DFT results

DFT-r2SCAN run on InGaO2 [R-3m] finished: atomic volume = 12.6 Å³ per atom
PBEsol+D3(BJ) run on KAlSeS [C2] finished: atomic volume = 25.7 Å³ per atom
r2SCAN+D3(BJ) run on WSTe [Pmma] finished: atomic volume = 21.8 Å³ per atom
DFT-PBEsol run on Ag4ZnIn2 [C2/m] finished: atomic volume = 18.7 Å³ per atom
DFT-PBEsol run on MgPbSnSe3 [P3m1] finished: atomic volume = 25.2 Å³ per atom
r2SCAN+D3(BJ)-ATM run on AgGaS2 [Pna21] finished: atomic volume = 21.3 Å³ per atom [measured: AgGaS2 (I-42d): volume 21.30 Å³/atom (diffraction)]
rev-vdW-DF2 run on HfZrSnS2Se4 [Cm] finished: atomic volume = 24.4 Å³ per atom
DFT-r2SCAN run on ordered In0.6Ga0.4Sb [I-4m2] finished: atomic volume = 32.6 Å³ per atom
DFT-HSE06 run on ZrTiFe2Ir2Ga2 [P-4m2] finished: atomic volume = 14.0 Å³ per atom
PET-OMAD-S (machine-learned potential) run on Zr6N6Te2S [P-31m] finished: atomic volume = 15.7 Å³ per atom
DFT-r2SCAN run on 2H-LiNbS2 finished: atomic volume = 15.8 Å³ per atom [measured: volume 15.49 Å³/atom (diffraction)]
PET-MAD-S 1.6 (machine-learned potential) run on Zr6C5 [C2/m] finished: atomic volume = 14.4 Å³ per atom
rev-vdW-DF2 run on As2OSeS [C2/m] finished: atomic volume = 19.9 Å³ per atom
DFT-r2SCAN run on Pt4AgPdGe2 [Cm] finished: atomic volume = 15.6 Å³ per atom
PET-OMat-S (machine-learned potential) run on Hg2Be3Se3Te2 [Cm] finished: atomic volume = 24.1 Å³ per atom
MACE-MPA-0 (machine-learned potential) run on NiCu6 [C2/m] finished: atomic volume = 11.9 Å³ per atom
DFT-PBEsol run on Ti4Fe [I4/m] finished: atomic volume = 14.8 Å³ per atom
MACE-MPA-0 (machine-learned potential) run on YScCS [R3m] finished: atomic volume = 17.1 Å³ per atom
DFT-PBEsol run on Zn2TaN3 [Cmc21] finished: atomic volume = 12.4 Å³ per atom
DFT-r2SCAN run on Hf2Mo3Ge4 [P21/c] finished: atomic volume = 16.4 Å³ per atom
SevenNet-0 (machine-learned potential) run on ScNi2Al2 [P4/nmm] finished: atomic volume = 15.1 Å³ per atom
DFT-r2SCAN run on Hf5Zn2Al [Fmmm] finished: atomic volume = 19.0 Å³ per atom
DFT-PBEsol run on Ba2OsRhO6 [R-3] finished: atomic volume = 12.9 Å³ per atom
DFT-PBEsol run on Sr3MgHf2Zr2Sb8 [C2/m] finished: atomic volume = 28.1 Å³ per atom